Calculated properties

Task: estimate the vdW-DF-C09 result for Al5Pt2Ir3 (No. 123) (-1% biaxial strain parallel to (001)).
Answer: density of states within about 0.2 eV of the Fermi level 0.240 states/eV per atom

Task: estimate the r²SCAN result for SnHf2GeO8 (No. 47).
Answer: volume 11.6 Å³ per atom

Q: What does rev-vdW-DF2 give for As10Te3 (No. 166) (at 1.5 GPa)?
A: The volume is 23.3 Å³ per atom.

Q: What does optB88-vdW give for GaBPAs (No. 160) ((0001)-plane biaxial strain: +2.4%, cell clamped out of plane)?
A: The calculated band gap is 0.80 eV.

Task: estimate the r²SCAN result for GaW (No. 141).
Answer: energy of formation 0.47 eV per atom

Task: estimate the r²SCAN result for Cu3BeO4 (No. 215).
Answer: energy of formation -1.10 eV per atom

Q: What does HSE give for Hf4C3O (No. 166)?
A: The volume is 12.4 Å³ per atom.

Task: estimate the LAK result for In4Ca3O9 (No. 155).
Answer: mean electron mass 0.33 electron masses

Q: What does DFT-LDA give for Co2ZrEr (No. 225)?
A: The net moment is 0.00 μB per atom.

Q: What does GGA-PBEsol give for AlGa2Ni4Lu (No. 166)?
A: The energy of formation is -0.52 eV per atom.

Q: What does PET-MAD-S 1.6+D3(BJ) (machine-learned potential) give for C14H4S12 (No. 4) (uniaxial [100] strain of -0.8%)?
A: The energy relative to the unstrained cell is 0.050 meV/atom and the uniaxial stress, positive in tension is -0.154 GPa.

Q: What does MS2 give for PbBa3O5 (No. 215)?
A: The mean electron mass is 0.49 electron masses.

Task: estimate the r²SCAN result for Hf2La4O (No. 139).
Answer: density 7.450 g/cm³, mean distance to the nearest neighbour 2.746 Å, lattice constant a 4.979 Å, lattice constant c 16.70 Å and mean distance from the Hf site to its 9 nearest neighbours 3.459 Å

Q: What does HSE give for InCs2F5 (No. 123)?
A: The energy of formation is -2.82 eV per atom.

Q: What does GGA-PBEsol give for Cu2HfP2 (P-3m1) (-0.5% biaxial strain in the (0001) plane)?
A: The density of states within about 0.2 eV of the Fermi level is 0.133 states/eV per atom, the energy relative to the unstrained cell is 0.665 meV/atom and the mean in-plane stress, positive in tension is -1.422 GPa.

Q: What does DFT-LDA give for gamma-TiCu (P4/nmm)?
A: The density of states within about 0.2 eV of the Fermi level is 0.583 states/eV per atom and the mean Fermi velocity is 4.057 10⁵ m/s.

Task: estimate the revTPSS result for ScAuGa (P-6m2).
Answer: energy of formation -0.76 eV per atom

Q: What does mBEEF give for BiNi2SbO8 (No. 44)?
A: The net moment is 0.17 μB per atom.

Task: estimate the r²SCAN result for Cu4KRbCl4I2 (No. 6) (remark: doubtful).
Answer: hole mass (harmonic mean over directions) 2.973 m_e

Q: What does PBE0 give for AlCd2CuTe4 (No. 121)?
A: The calculated band gap is 2.40 eV.

Q: What does SCAN give for PtFe (No. 221) (remark: not the ground state)?
A: The energy of formation is -0.28 eV per atom.
Experiment gives PtFe (P4/mmm) a formation enthalpy of -46 kJ/mol (high-temperature direct synthesis calorimetry).

Task: estimate the GGA-PBEsol result for KAlF4 (P4/mbm).
Answer: density 2.998 g/cm³, mean distance to the nearest neighbour 1.972 Å, lattice constant a 5.044 Å, lattice constant c 6.184 Å and mean distance from the K site to its 8 nearest neighbours 2.844 Å
Experiment gives it a = 5.043, c = 6.164 Å (tetragonal, neutron diffraction).

Q: What does PET-MAD-S 1.6 (machine-learned potential) give for Ga3CoSc3Ge2 (No. 189) (uniaxial [1-100] strain of -1.5%)?
A: The energy relative to the unstrained cell is 1.874 meV/atom and the uniaxial stress, positive in tension is -2.379 GPa.

Q: What does TPSS give for IrRu2Ti3 (No. 139) (+2.4% biaxial strain parallel to (001))?
A: The density of states within about 0.4 eV of the Fermi level is 0.890 states/eV per atom.